Calculated properties

Ba8Nb15AsO48 (space group Cm) by r2SCANh → mean atomic volume 13.7 A^3/atom
GaFeBi2O6 (space group R3, #146) by r2SCAN+U → mean atomic volume 12.4 A^3/atom
Cd2Sb3Br (space group C2/c, #15) by r2SCAN+rVV10 → mean atomic volume 32.2 A^3/atom
beta-zirconium nitride bromide by r2SCAN+D4 → mean atomic volume 18.9 A^3/atom; vs expt.: ZrNBr (Pmmn): volume 21.37 Å³/atom (diffraction)
AlPdMg (space group P63/mmc, #194) by DFT (r2SCAN) → mean atomic volume 16.1 A^3/atom
Sn15FeBi16O56 (space group P-1, #2) by DFT (r2SCAN) → mean atomic volume 13.7 A^3/atom
RhCr7N16 (space group P-6m2, #187) by DFT (r2SCAN) → mean atomic volume 8.3 A^3/atom
ZrMn4Al8 (space group I4/mmm) by DFT (r2SCAN) → mean atomic volume 14.9 A^3/atom
CaAl2O4 (space group P21/m) by PBE0 → mean atomic volume 10.3 A^3/atom; vs expt.: CaAl2O4 (P21/c): volume 12.73 Å³/atom (diffraction)
Ho2O2Se (space group P-3m1, #164) by optB86b-vdW → mean atomic volume 16.9 A^3/atom; vs expt.: volume 16.98 Å³/atom (diffraction)
Fe15CrP64 (space group C2, #5) by DFT (r2SCAN) → mean atomic volume 14.2 A^3/atom
Mg2CdSe3 (space group Cmc21) by r2SCAN+rVV10 → mean atomic volume 26.8 A^3/atom
W7TaRh16O48 (space group Fmmm, #69) by DFT (r2SCAN) → mean atomic volume 10.8 A^3/atom
hafnon (hafnium silicate), spin-unpolarized by DFT (r2SCAN) → mean atomic volume 10.8 A^3/atom; vs expt.: HfSiO4 (I41/amd): volume 10.73 Å³/atom (diffraction)
K3TlTe2O6 (space group P-3, #147) by hybrid DFT (HSE06) → mean atomic volume 21.2 A^3/atom
Ge3SiO8 (space group P3221, #154) by r2SCAN0 → mean atomic volume 13.3 A^3/atom
BN (boron nitride) (space group Fmm2, #42) by r2SCAN+rVV10 → mean atomic volume 8.9 A^3/atom; vs expt.: BN (F-43m): volume 5.91 Å³/atom (diffraction)
thortveitite-type indium germanate (space group C2/m, #12) by PBE0 → mean atomic volume 12.9 A^3/atom; vs expt.: volume 12.54 Å³/atom (diffraction)
AlY4Se2 (space group Cmcm, #63) by DFT (r2SCAN) → mean atomic volume 26.4 A^3/atom
Al8CoY2 (space group P4/mmm, #123) by DFT (r2SCAN) → mean atomic volume 17.8 A^3/atom
SrAuIn (space group Pnma) by r2SCAN+rVV10 → mean atomic volume 25.8 A^3/atom
AgSi15C16 (space group I-43m, #217) by DFT (r2SCAN) → mean atomic volume 10.6 A^3/atom
CrV (space group Pm-3m, #221) by DFT (PBEsol) → mean atomic volume 11.9 A^3/atom
TcLa16O16Se3S8 (space group Cm, #8) by DFT (r2SCAN) → mean atomic volume 20.9 A^3/atom
Y3AlC3 (space group Pmma) by r2SCAN+rVV10 → mean atomic volume 17.8 A^3/atom
Zr4YN5 (space group C2/m, #12) by DFT (r2SCAN) → mean atomic volume 12.5 A^3/atom
Ti7HfBa8O24 (space group I4mm, #107) by r2SCAN+U → mean atomic volume 13.1 A^3/atom
CdPd5Mg2 (space group Pbam, #55) by DFT (r2SCAN) → mean atomic volume 15.8 A^3/atom
Hg3BeSe4 (space group I-42m) by DFT (r2SCAN) → mean atomic volume 25.7 A^3/atom
GaAu3Mg2 (space group P-3m1, #164) by DFT (r2SCAN) → mean atomic volume 17.2 A^3/atom
CoNbB2 (space group Pnma, #62) by DFT (r2SCAN) → mean atomic volume 9.6 A^3/atom; vs expt.: volume 9.72 Å³/atom (diffraction)
Th2NiRu (space group P21/m) by DFT (r2SCAN) → mean atomic volume 22.1 A^3/atom